PdAg2, (001) film, about 9 Å thick ({110} on the underlying cubic axes) by PBE → cell length a 2.903 Å, lattice parameter b 4.031 Å, ⟨d_NN⟩ 2.818 Å, out-of-plane distance between the outermost atoms 7.081 Å
LiS2Sc (#166), Sb at the S position (SbS), 1 in 14 by PBE → cell length a 3.742 Å, unit cell dimension c 18.31 Å, average bond length at the dopant site (6 nearest neighbors) 2.848 Å, change in average atomic volume 2.850 %
GeO8Si2Sn (#6), Ta at the Sn position (TaSn), 1 in 4 by PBEsol → cell length a 4.376 Å, lattice parameter b 2.859 Å, unit cell dimension c 8.901 Å, average bond length at the dopant site (6 nearest neighbors) 2.008 Å, change in average atomic volume 0.011 %
CdO4Zn3 (#156), Cu at the Zn position (CuZn) (site 2 of 3), 1 in 12 by PBE → cell length a 3.350 Å, unit cell dimension c 11.01 Å, average bond length at the dopant site (4 nearest neighbors) 2.020 Å, change in average atomic volume -0.172 %
AlIMg2N2 (#119) by r2SCAN → cell length a 3.905 Å, unit cell dimension c 11.50 Å
CoSn2 (#140) by PBEsol → cell length a 6.278 Å, unit cell dimension c 5.399 Å, crystal density 9.249 g/cm³, ⟨d_NN⟩ 2.701 Å, minimum atomic pair distance r_min 2.700 Å [observed: a = 6.362 Å (295 K, X-ray diffraction)]
InGaSe2 (P-3m1), Ge substituting for Ga, under -1.2% of biaxial strain in the (0001) plane, 1 in 8 by PBE+D3(BJ) → cell length a 3.847 Å, unit cell dimension c 16.60 Å, average bond length at the dopant site (4 nearest neighbors) 2.601 Å, change in average atomic volume -0.150 %
CdHgSe2 (#115), Sb at the Hg position (SbHg), under +0.5% of biaxial strain in the (001) plane, 1 in 8 by PBE → cell length a 4.435 Å, unit cell dimension c 6.235 Å, average bond length at the dopant site (4 nearest neighbors) 2.809 Å, change in average atomic volume 1.268 %
GeSb4SnTe8 (#1) by PBE → cell length a 6.147 Å, lattice parameter b 7.553 Å, unit cell dimension c 11.99 Å
Al2LaO6Y (#121) by PBEsol → cell length a 5.262 Å, unit cell dimension c 7.546 Å, crystal density 6.004 g/cm³, ⟨d_NN⟩ 1.995 Å, avg. distance from Al to its 6 NNs 1.896 Å
MoRuN2 (P63/mmc) by r2SCAN → cell length a 2.878 Å, unit cell dimension c 11.10 Å
GeN2Zn (#156) by r2SCAN → cell length a 3.175 Å, unit cell dimension c 5.303 Å
Al2NP (P3m1), Si substituting for P, 25% Si by PBEsol → cell length a 3.409 Å, unit cell dimension c 5.958 Å, average bond length at the dopant site (4 nearest neighbors) 2.351 Å, change in average atomic volume -0.046 %
TiWS2Se2, sheet by PBE → cell length a 3.309 Å, lattice parameter b 5.828 Å, ⟨d_NN⟩ 2.462 Å, out-of-plane distance between the outermost atoms 3.273 Å, avg. distance from Ti to its 6 NNs 2.498 Å
Ge2PbSi (#25), P at the Si position (PSi), 12.5% P by PBEsol → cell length a 4.171 Å, lattice parameter b 4.192 Å, unit cell dimension c 5.981 Å, average bond length at the dopant site (4 nearest neighbors) 2.572 Å, change in average atomic volume 0.472 %
TaNbCo4 (F-43m), Al substituting for Co, 1 in 16 by PBE → cell length a 6.746 Å, average bond length at the dopant site (6 nearest neighbors) 2.397 Å, change in average atomic volume 1.079 %
SnSi4C5 (P3m1) by r2SCAN → cell length a 3.176 Å, unit cell dimension c 13.07 Å
N2SnZn (#160) by PBE → cell length a 3.425 Å, unit cell dimension c 16.63 Å, crystal density 6.255 g/cm³, ⟨d_NN⟩ 2.065 Å, minimum atomic pair distance r_min 2.036 Å
CdHgZnTe3 (P3m1), under -2.4% of biaxial strain in the (0001) plane (on the ordered crystal's own axes) by PBEsol → cell length a 4.386 Å, unit cell dimension c 11.23 Å
GeSi (#166), As at the Ge position (AsGe) (next to 3 Ge and 1 Si), 1 in 16 by PBEsol → cell length a 3.940 Å, unit cell dimension c 38.23 Å, average bond length at the dopant site (4 nearest neighbors) 2.471 Å, change in average atomic volume -0.192 %
brownmillerite In2O5Sr2 (#46), P at the O position (PO) (site 3 of 3), 10% P by PBEsol → cell length a 15.37 Å, lattice parameter b 6.758 Å, unit cell dimension c 5.855 Å, average bond length at the dopant site (2 nearest neighbors) 2.573 Å, change in average atomic volume 9.905 %
PtSi4TiZr2 (#6) by PBE → cell length a 5.270 Å, lattice parameter b 3.830 Å, unit cell dimension c 6.509 Å, lattice parameter β (conventional cell) 96.92 °
NW (#186) by PBEsol → cell length a 2.890 Å, unit cell dimension c 6.412 Å, crystal density 14.17 g/cm³, ⟨d_NN⟩ 1.990 Å, minimum atomic pair distance r_min 1.990 Å [observed: NW (hexagonal, P-6m2): density 15940 kg/m³]
tetragonal WSi2 (I4/mmm), Re substituting for W, 1 in 9 by PBEsol → cell length a 3.203 Å, unit cell dimension c 7.801 Å, average bond length at the dopant site (10 nearest neighbors) 2.611 Å, change in average atomic volume -0.332 %
S3SeW2 (#8) by PBE+D3(BJ) → cell length a 12.39 Å, lattice parameter b 3.187 Å, unit cell dimension c 5.515 Å, crystal density 8.366 g/cm³, ⟨d_NN⟩ 2.426 Å, lattice parameter β (conventional cell) 98.39 °
Ag3Au3Sn2 (#187), Bi at the Sn position (BiSn) (site 2 of 2), 1 in 6 by r2SCAN → cell length a 6.118 Å, unit cell dimension c 4.766 Å, average bond length at the dopant site (12 nearest neighbors) 3.086 Å, change in average atomic volume 1.657 %
Al2AsSb (#115), Ge at the Al position (GeAl), 1 in 16 by PBEsol → cell length a 4.203 Å, unit cell dimension c 5.921 Å, average bond length at the dopant site (4 nearest neighbors) 2.622 Å, change in average atomic volume 0.520 %
Ge2Si3Sn (#156), Sb at the Sn position (SbSn), 1 in 4 by r2SCAN → cell length a 4.043 Å, unit cell dimension c 9.857 Å, average bond length at the dopant site (4 nearest neighbors) 2.608 Å, change in average atomic volume 0.226 %
AlIn3N4 (#156) by PBE → cell length a 3.457 Å, unit cell dimension c 11.29 Å
InAl2N3 (P3m1), C substituting for N (site 4 of 6), 1 in 18 by PBEsol → cell length a 3.239 Å, unit cell dimension c 16.01 Å, average bond length at the dopant site (4 nearest neighbors) 2.059 Å, change in average atomic volume 0.482 %
wurtzite SZn, P at the S position (PS), 1 in 18 by r2SCAN → cell length a 3.800 Å, unit cell dimension c 6.273 Å, average bond length at the dopant site (4 nearest neighbors) 2.304 Å, change in average atomic volume 0.077 %
HfO4Ti (#119), Nb at the Ti position (NbTi), 1 in 5 by PBEsol → cell length a 3.903 Å, unit cell dimension c 10.08 Å, average bond length at the dopant site (6 nearest neighbors) 1.995 Å, change in average atomic volume 1.428 %